| compound | space group | system | theory | remark | result | expt. |
|---|---|---|---|---|---|---|
| WScYN4 | Pnma | - | r2SCAN | - | heat of formation -1.5 eV atom⁻¹ | - |
| BiAgS2 | R-3m | - | r²SCAN+rVV10 | - | computed minimum direct band gap 1.49 eV | - |
| Cs3BAs2 | C2/c | - | r²SCAN+rVV10 | - | modulus of rigidity (G) 7 GPa; Young's modulus (Y) 18 GPa | - |
| TiTe2O6 | C2 | - | HSE06 | - | computed E_gap 4.1 eV | - |
| AcKTe2 | R-3m | - | r2SCAN | - | electronic contribution to the dielectric constant from r2SCAN 5.24 | - |
| PtZn2Ga | P63/mmc | - | r²SCAN+rVV10 | - | ρ_calc 10.64 g cm⁻³; decomposition energy (negative if stable) 9 meV per atom; cohesive energy per atom 3.58 eV atom⁻¹; DOS at the Fermi level 0.20 per eV per atom | - |
| AlTe | C2/m | - | r²SCAN+rVV10 | - | ρ_calc 4.02 g cm⁻³; decomposition energy (negative if stable) 48 meV per atom; cohesive energy per atom 3.52 eV atom⁻¹ | - |
| Ni2Co(110) slab | Immm | - | r2SCAN | - | surface formation energy 2.3 J/m² | - |
| SnCa3O | P63/mmc | - | QSGW | - | minimum direct band gap (QSGW) 1.09 eV | - |
| Ir12Ba7CsO38 | R3 | - | r2SCAN | - | highest magnetic moment on any atom 0.41 μ_B; magnetic polarization J 0.00 T; Fermi-level spin polarization magnitude 25 % | - |
| Nb8Li5O16 | P-3m1 | - | r2SCAN | the magnetic order is undecided | net magnetization 0.0 μB per atom | - |
| AlIr2Ta2Sb | I-42d | - | PBEsol | - | V/N 19 Å3/atom | - |
| Al2CuPN4 | I-42m | - | r²SCAN+rVV10 | - | heat of formation -1.1 eV atom⁻¹ | - |
| Cu3Al | I4/mmm | no spin | r2SCAN | - | computed E_gap 0.0 eV | - |
| NaRh2Au2In7 | Cmm2 | (111) surface | r2SCAN | - | non-dissociative CO2 adsorption energy with the r2SCAN functional -0.32 eV | - |
| Hf2Te | C2/m | - | r2SCAN | - | heat of formation -0.6 eV atom⁻¹ | - |
| (CO2)(SO2F2) | Cmm2 | (021) surface | r²SCAN+rVV10 | - | surface formation energy 0.1 J/m² | - |
| Ag2O | Ibam | - | r2SCAN | - | ρ_calc 7.76 g cm⁻³; decomposition energy (negative if stable) 16 meV per atom; cohesive energy per atom 2.99 eV atom⁻¹ | Ag2O (cubic, Pn-3m): density 7.143 g/cm³ (289.8 K), cohesive energy 2.9219 eV per atom (0 K) |
| Nb9Cr3S16(10-13) slab | P-3m1 | - | r2SCAN | - | surface formation energy 1.0 J/m² | - |
| Sc5SiSb4 | Cmcm | - | r2SCAN | - | net magnetization 0.0 μB per atom | - |
| AlMg2LiF8(001) slab | P-421m | - | r2SCAN | - | CO adsorption energy with the functional used in this calculation -0.41 eV; bond length of adsorbed CO 1.122 Å | - |
| Cs2SbOF5 | Cm | - | r²SCAN+rVV10 | - | ρ_calc 4.94 g cm⁻³; decomposition energy (negative if stable) -8 meV per atom; cohesive energy per atom 4.01 eV atom⁻¹ | - |
| WIn2O4(001) slab | C2 | - | r²SCAN+rVV10 | may be polar | surface formation energy 0.4 J/m² | - |
| Na2InGaGe4N8 | P-4 | - | r²SCAN+rVV10 | - | bulk elastic modulus 162 GPa | - |
| VNb31Ge15B | Cm | - | r2SCAN | - | heat of formation -0.5 eV atom⁻¹ | - |
| Re2O7 | P21/m | - | HSE06 | - | computed E_gap 4.0 eV | - |
| HgNa2Se2(10-1) slab | C2/m | - | r²SCAN+rVV10 | - | surface formation energy 0.4 J/m² | - |
| SnGe9 | P-1 | - | r²SCAN+rVV10 | - | net magnetization 0.0 μB per atom | - |
| BaAuC6 | Immm | - | r²SCAN+rVV10 | - | bulk elastic modulus 83 GPa | - |
| InAs | P42/mnm | - | r²SCAN+rVV10 | - | computed E_gap 0.3 eV | InAs (zinc blende, F-43m): band gap 0.42 eV |
| Ti3B8O6N8 | P-3 | V_N^{0} center, N-rich growth conditions | r2SCAN | - | defect formation enthalpy ΔH_f 6.4 eV | - |
| GeTe | P3m1 | - | rev-vdW-DF2 | - | ρ_calc 5.85 g cm⁻³; decomposition energy (negative if stable) 32 meV per atom | GeTe (R3m): density 6.19 g/cm³ (298 K) |